Task: estimate the PBEsol result for ScAl2Ga2N5 in R3m.
Answer: calculated direct band gap 2.500 eV

Q: What does r²SCAN+D4 give for Ba2SrH3O3Br3 in R3?
A: The direction-averaged optical dielectric constant is 3.050, the direction-averaged n(0) is 1.746 and the optical anisotropy Δn (n_e − n_o) is -0.046.

Task: estimate the PET-MAD-S 1.6+D3(BJ) (machine-learned potential) result for K4SiGeP4 in I222 (+2% uniaxial strain along [001], other dimensions held).
Answer: strain energy 1.837 meV/atom and uniaxial stress σ (positive in tension) 1.024 GPa

Q: What does PBE0 give for B1 MgO (-0.8% uniaxial strain along [110])?
A: The calculated electronic band gap is 7.3 eV.
When unstrained MgO (Fm-3m) is measured, the band gap is 7.77 eV (reflectance).

Q: What does TM give for Ta5Pd in Cmmm?
A: The cell volume per atom is 17 Å3/atom.

Task: estimate the r2SCAN result for RbKLi2Se2 in P4mm (+3% biaxial strain in the (110) plane).
Answer: strain energy 7.263 meV/atom and average in-plane normal stress (+ tensile, − compressive) 1.403 GPa

Q: What does HSE06 give for Nb2CuC in P63/mmc?
A: The electronic DOS in a window of about ±0.2 eV centered on the Fermi energy is 0.526 states/eV per atom.

Q: What does PET-OMAD-S+D3(BJ) (machine-learned potential) give for SiTe in Cmc21 (-1% biaxial strain in the (010) plane) (remark: doubtful: it relaxed to a cell whose proportions differ from the given one's by over 8%)?
A: The lowest Γ-point phonon frequency excluding acoustic modes (imaginary reported as negative) is 64.05 1/cm.

Q: What does HSE06+D3(BJ) give for orthorhombic SiSe2 in Ibam (at 1 GPa)?
A: The calculated electronic band gap is 2.5 eV.
When SiSe2 (phase not stated) at ambient pressure is measured, the band gap is 2.4 eV.

Q: What does r2SCAN give for PtRh3 in P4/mmm?
A: The resistivity ρ at 300 K is 7 μΩ-cm.

Q: What does r2SCAN give for MgCdHgTe3 in Cm?
A: The S-wave velocity of the polycrystalline material is 1.553 km s⁻¹ and the Θ_D (elastic) is 159.1 K.

Task: estimate the WC result for Zn2Hg2SeTe3 in P3m1 (-2.4% biaxial strain in the (10-10) plane).
Answer: strain energy 8.672 meV/atom and average in-plane normal stress (+ tensile, − compressive) -1.854 GPa

Task: estimate the SevenNet-0 (machine-learned potential) result for LiCaCO3F in P-6m2.
Answer: lowest Γ-point phonon frequency excluding acoustic modes (imaginary reported as negative) -312.9 1/cm

Task: estimate the PBEsol result for Hf3Co in P4/mmm.
Answer: lowest Γ-point phonon frequency excluding acoustic modes (imaginary reported as negative) 72.28 1/cm

Q: What does rMS-RPBEl give for Ti3Fe2Zn in P4/mmm (at 2.5 GPa)?
A: The cell volume per atom is 13 Å3/atom.

Q: What does PBEsol give for TlBiSe2 in R3m?
A: The cell volume per atom is 29 Å3/atom.

Task: estimate the r²SCAN+rVV10 result for LaTlS2 in R3m (remark: doubtful: it includes the strain energy of another functional's geometry).
Answer: ΔH_f -1.8 eV atom⁻¹

Task: estimate the HSE12s result for La2Zn2GeIn in Amm2.
Answer: electronic DOS in a window of about ±0.4 eV centered on the Fermi energy 0.545 states/eV per atom

Task: estimate the evGW0@r²SCAN result for YTl2BiSe4 in P2/m.
Answer: calculated electronic band gap 1.0 eV

Task: estimate the PBEsol result for CsCaTlF4 in I4mm.
Answer: electron effective mass 0.76 m0

Task: estimate the TASK result for InAlPSb in P3m1.
Answer: hole eff. mass (directional harmonic avg.) 0.267 m0

Task: estimate the mTASK result for YInO3 in R3c (remark: doubtful).
Answer: hole eff. mass (directional harmonic avg.) 1.993 m0

Q: What does rSCAN give for Zn2SiO4 in I-42m (remark: doubtful: it includes the strain energy of another functional's geometry)?
A: The ΔH_f is -2.3 eV atom⁻¹.
In experiments on Zn2SiO4 (R-3), the formation enthalpy is -2.4233 eV/atom (298 K).

Task: estimate the r2SCAN result for Ba2Cu2STe2 in C2/m.
Answer: ρ 5.885 g/cm3, nearest-neighbor distance averaged over all atoms 2.662 Å, length of lattice vector a 12.84 Å, b-axis length 4.367 Å, cell parameter along the c axis 8.100 Å and ∠(a, c) of the conventional cell 121.1 °

Q: What does r²SCAN+D3(BJ)-ATM give for MgY2SiO6 in I4/m?
A: The calculated direct band gap is 4.280 eV.

Q: What does HSE06 give for SnBeSeTe in P63mc?
A: The electron effective mass is 0.42 m0.

Q: What does r2SCAN give for Cr7Ge in Pm-3 (-1% biaxial strain in the (001) plane) (remark: without LO-TO splitting)?
A: The highest optical phonon frequency at Γ is 343 1/cm.

Q: What does HSE06+BSE give for SiO2 in C2 (-1.5% uniaxial strain along [100])?
A: The ground-state direct-exciton binding energy is 1.605 eV and the refractive index at λ = 589 nm from the Bethe–Salpeter equation is 1.496.
As measured, unstrained SiO2 (amorphous) has a refractive index of 1.45 (infrared). As measured, unstrained SiO2 (α-quartz, P3121) has an exciton binding energy of 0.6 eV (single crystal, approximate, absorption edge minus first exciton peak).

Task: estimate the r²SCAN+SOC result for PdNi2AgSn2 in Cmmm (+1.6% biaxial strain in the (100) plane).
Answer: electronic DOS in a window of about ±0.2 eV centered on the Fermi energy 0.495 states/eV per atom, strain energy 4.108 meV/atom and average in-plane normal stress (+ tensile, − compressive) 2.374 GPa

Task: estimate the r2SCAN result for Li7TaO6 in R3 (-1.5% biaxial strain in the (11-20) plane).
Answer: cell volume per atom 9 Å3/atom

Q: What does HSE06 give for MoCu2Au2 in P-3m1?
A: The ΔH_f is 0.2 eV atom⁻¹.

Q: What does PET-OMat-S (machine-learned potential) give for CrCu5 in Cmmm?
A: The G_VRH is 49.18 GPa, the E_VRH is 130.7 GPa, the highest Γ-point phonon frequency of the simulation cell is 255.9 1/cm, the ν (Hill average) is 0.329, the v_L (polycrystal) is 4.816 km s⁻¹ and the S-wave velocity of the polycrystalline material is 2.430 km s⁻¹.